InYAl2N4 in Cm | PBEsol | E_f -0.98 eV atom⁻¹
tetragonal PbIn in I-4m2, No. 119 | MACE-MPA-0 (machine-learned potential) | E_f 0.10 eV atom⁻¹ [expt.: PbIn (alloy, Fm-3m): formation enthalpy = 2.594 kJ/mol, or 0.01344 eV/atom (315 K, liquid tin solution calorimetry)]